| Compound | Symmetry | Case | Method | Volume [Å3/atom] | expt. |
|---|---|---|---|---|---|
| Ni2CuAl3 | Cmmm, #65 | - | PBEsol | 12.1 | - |
| LiAgGeO3 | P2_12_12_1, #19 | - | PBEsol | 12.4 | - |
| BaTiN2 | P4/nmm, #129 | - | PET-OMAD-S (machine-learned potential) | 15.6 | - |
| Ir2Ni | P-3m1, #164 | - | r2SCAN | 13.2 | - |
| NiCuAl2 | I-4m2 | - | MACE-MPA-0 (machine-learned potential) | 12.6 | - |
| NiAs-type MgSe | - | - | vdW-DF-C09 | 20.7 | - |
| pseudowollastonite-type SrSiO3 | - | +2.4% biaxial strain parallel to (001) | PBEsol | 15.2 | unstrained SrSiO3 (C2/c): volume = 14.92 Å³/atom (293 K, diffraction) |
| Y2AgSn | Amm2, #38 | - | PBEsol | 25.6 | - |
| GaS | R-3m, #166 | - | r2SCAN+D3(BJ) | 21.6 | GaS (P63/mmc): volume = 21.57 Å³/atom (diffraction) |
| KF | P6_3/mmc, #194 | - | PBEsol | 22.8 | KF (Fm-3m): volume = 19.11 Å³/atom (diffraction) |
| CuHg2AlSe4 | I-42m | - | r2SCAN | 25.3 | - |
| ScPt2In | Cmcm, #63 | - | r2SCAN+D3(BJ)+SOC | 17.1 | - |
| Hg3TeS2 | C2, #5 | - | PET-OMat-S (machine-learned potential) | 31.0 | - |
| FeTaO4 | I-4m2, #119 | -3.6% biaxial strain parallel to (001) | r2SCAN | 12.1 | - |
| Fr2MnI2Cl4 | I4/mmm, #139 | -0.5% biaxial strain parallel to (001) | r2SCAN | 34.8 | - |
| ScAlCO | R-3m | - | HSE06 | 11.6 | volume = 11.55 Å³/atom (293 K, diffraction) |
| W2MoSnC4 | P3m1, #156 | - | HSE06 | 13.0 | - |
| BaMgS2 | Pmmn, #59 | - | vdW-DF3-opt1 | 24.9 | - |
| Li2Mg2TlGaO6 | C2, #5 | - | r2SCAN+D3(BJ) | 9.8 | - |
| BaCa4Cd | P4/mmm, #123 | +3% biaxial strain parallel to (001) | MS-B86bl | 44.3 | - |
| SrLaZn2Sb2 | P-3m1, #164 | - | r2SCAN | 27.3 | - |
| 1T-MnO2 | - | - | rVV10 | 10.7 | MnO2 (P42/mnm): volume = 9.25 Å³/atom (diffraction) |
| ordered Mg0.5Zn0.5O | P4/mmm, #123 | [110] axis strained uniaxially by +0.5% | LDA | 9.3 | - |
| CaCu2Sn2 | C2/m | - | LDA | 20.1 | - |